DFT results

HSE12 gives Cs2KCuF6 (Fm-3m) (-1.6% biaxial strain in the (111) plane) a lowest optical phonon at the zone centre (negative if imaginary) of 63.41 cm⁻¹.
DFT-r2SCAN gives TlGeSbCl6 (P312, trigonal) a density of 3.521 g/cm³, a mean distance to the nearest neighbour of 2.732 Å, a lattice constant a of 6.900 Å, a lattice constant c of 6.994 Å and a mean distance from the Cl site to its 2 nearest neighbours of 2.677 Å.
DFT-PBEsol predicts that Al3NP2 (Imm2, orthorhombic) (at 10 GPa) has a lowest optical phonon at the zone centre (negative if imaginary) of 118.5 cm⁻¹.
HSE06+D3(BJ) predicts that ordered Hf0.2Ti0.8S0.8Se1.2 (P3m1, trigonal) (-2.4% uniaxial strain along [1-100]) has a density of states within about 0.4 eV of the Fermi level of 0.168 states/eV per atom, an energy relative to the unstrained cell of 5.090 meV/atom and a uniaxial stress, positive in tension of -3.445 GPa.
r²SCAN+rVV10 predicts that H6O2ICl (R3m) (-3% biaxial strain in the (0001) plane, other dimensions held) has an energy relative to the unstrained cell of 5.211 meV/atom and a mean in-plane stress, positive in tension of -1.799 GPa.
DFT-HSE06 gives BaLaPd6Au4 (Immm) a theoretical band gap of 0.00 eV.
DFT-HSE06 gives ordered AgIn0.5Ga0.5O2 (P-3m1, trigonal) a theoretical band gap of 1.76 eV.
rVV10 predicts that PtO2F2 (P-1, triclinic) has a theoretical smallest direct gap of 1.099 eV.
DFT-PBEsol gives NbVN2 (Pmm2, orthorhombic) a volume of 9.5 Å³/atom.
DFT-HSE06 gives Be4Te3O (P-43m, cubic) (remark: doubtful: it includes the strain energy of another functional's geometry) an energy of formation of -0.66 eV/atom.
DFT-PBEsol gives MnFr2I2Cl4 (I4/mmm, tetragonal) a bulk modulus of 13 GPa.
evGW0@PBEsol gives HgAu2SiS3Se (Cm, monoclinic) a theoretical smallest direct gap of 1.639 eV.
DFT-PBEsol gives Ni4CaO8 (R-3m, rhombohedral) (-0.5% uniaxial strain along [0001]) a volume of 11.7 Å³/atom.
LDA (VWN) predicts that ordered Sc2In0.5Al0.5 (P-6m2, hexagonal) (+3% shear strain between [0001] and [1-100]) has a density of states within about 0.2 eV of the Fermi level of 1.426 states/eV per atom.
PET-MAD-S 1.6 (machine-learned potential) predicts that NbZrHfN3 (P-6m2, hexagonal) has a lowest optical phonon at the zone centre (negative if imaginary) of 73.51 cm⁻¹.
SCAN+rVV10 gives K2YO6Cl (Fm-3m) (remark: doubtful) a hole mass (harmonic mean over directions) of 1.905 m_e.
MS1 gives Ir3Cr (P2/m, monoclinic) (remark: not the ground state; doubtful: it includes the strain energy of another functional's geometry) an energy of formation of -0.14 eV/atom.
AFQMC predicts that cubic boron arsenide (F-43m, cubic) has a volume of 13.6 Å³/atom. Experimentally, it has a volume of 13.63 Å³/atom (diffraction).
DFT-r2SCAN gives RhZr3Hf2 (R-3m, rhombohedral) (on the lattice of Hf2Ti3Rh) a density of states within about 0.2 eV of the Fermi level of 0.897 states/eV per atom, a Drude plasma energy (mean over directions) of 3.660 eV, a Drude plasma energy (in the basal plane) of 3.457 eV, a Drude plasma energy (along c) of 4.036 eV, a resistivity times mean free path, ρλ (mean over directions) of 14.14 10⁻¹⁶ Ω m² and a resistivity times mean free path, ρλ (in the basal plane) of 15.69 10⁻¹⁶ Ω m².
DFT-r2SCAN predicts that ScPS (P4/nmm, tetragonal) (on the lattice of ScAsS) (remark: without LO-TO splitting) has a top optical phonon of 272 cm-1.
HISS predicts that ordered SrZn0.5Cd1.5AlSi (C2, monoclinic) has a density of states within about 0.2 eV of the Fermi level of 0.202 states/eV per atom.
SevenNet-l3i5 (machine-learned potential) gives MnTi4 (I4/m, tetragonal) a lowest optical phonon at the zone centre (negative if imaginary) of 86.10 cm⁻¹.
DFT-PBEsol gives ordered RbLiTe0.5Se0.5 (Imma, orthorhombic) (+2% uniaxial strain along [001], other dimensions held) an energy relative to the unstrained cell of 0.991 meV/atom and a uniaxial stress, positive in tension of 0.532 GPa.
DFT-r2SCAN gives CGe2Si5 (P3m1) a lowest optical phonon at the zone centre (negative if imaginary) of 78.03 cm⁻¹.
r²SCAN+D3(BJ)-ATM gives InLaFr2I6 (Fm-3m, cubic) a hole mass (harmonic mean over directions) of 0.414 m_e.
DFT-PBEsol gives chalcopyrite BeSiAs2 (I-42d) a theoretical smallest direct gap of 0.897 eV.
DFT-HSE06 predicts that ordered PbSnS1.5Te0.5 (Cm, monoclinic) has a theoretical band gap of 0.61 eV.
OFR2 predicts that rutile SnO2 (P42/mnm) (-0.75% biaxial strain in the (100) plane) has an energy relative to the unstrained cell of 1.056 meV/atom and a mean in-plane stress, positive in tension of -1.894 GPa.
DFT-PBEsol predicts that hexagonal lanthanum oxide (P-3m1, trigonal) (+2.4% biaxial strain in the (10-10) plane, other dimensions held) has an energy relative to the unstrained cell of 13.44 meV/atom and a mean in-plane stress, positive in tension of 5.620 GPa.
DFT-HSE06 gives HfV2Rh9 (P-3m1) (-0.8% biaxial strain in the (0001) plane) a density of states within about 0.4 eV of the Fermi level of 0.420 states/eV per atom, an energy relative to the unstrained cell of 3.491 meV/atom and a mean in-plane stress, positive in tension of -5.108 GPa.
DFT-HSE06 predicts that CsZn2BO3Cl2 (R32) (-1.5% biaxial strain in the (0001) plane) has a strain normal to the (0001) plane of 1.889 %.
HISS gives VNiSi (Imma) (on the lattice of NbNiSi) a density of states within about 0.2 eV of the Fermi level of 0.487 states/eV per atom.